First-principles data

compound; symmetry; system; method; result; experiment
chalcopyrite AgGaSe2; I-42d; -; r2SCAN; calculated band gap 0.8 eV; band gap 1.8 eV
ordered Mg0.5Zn0.5Na2SiSe4; Amm2; -; HSE06; mean atomic volume 27 Å³ per atom; -
ordered Sn0.5Ge0.5Si2C2; Cm; -; PET-OMAD-S (machine-learned potential); mean atomic volume 13 Å³ per atom; -
Fe3Sn; P63/mmc; -; PBEsol+SOC; net spin moment 1.6 μB/atom; saturation moment per atom 1.7 μB (single crystal, 2 K, SQUID magnetometry)
Ti4PtNiAl6; Imm2; (001) in-plane biaxial strain of +1%; LDA; electronic density of states near the Fermi level (within about 0.4 eV) 0.740 states/eV per atom; -
high quartz (SiO2); -; +0.8% uniaxial strain parallel to [0001]; PBEsol; calculated smallest valence-to-conduction band gap at the same k-point 5.759 eV; unstrained SiO2 (P42/mnm): optical gap 8.75 eV (single crystal, 290 K, optical absorption threshold)
OsN3O3Br; P63mc; -; r²SCAN+D3(BJ); E_form -0.1 eV/atom; -
ordered LaCd0.5Zn0.5PO; P-4m2; -; HSE06; calculated band gap 1.8 eV; -
ordered NiSi0.25Ge0.75; Pm; (010) in-plane biaxial strain of +3%; revTPSS; electronic density of states near the Fermi level (within about 0.2 eV) 0.318 states/eV per atom; -
BiSbOSe2; Cmc21; cell parameters taken from BiSbOS2; r2SCAN; CBM effective mass 0.30 m_0; -
Rh2Cu7; Fmmm; -; HISS; mean atomic volume 12 Å³ per atom; -
LuAuSi; P-6m2; +0.75% uniaxial strain parallel to [0001]; r²SCAN+D4; electronic density of states near the Fermi level (within about 0.2 eV) 0.239 states/eV per atom; -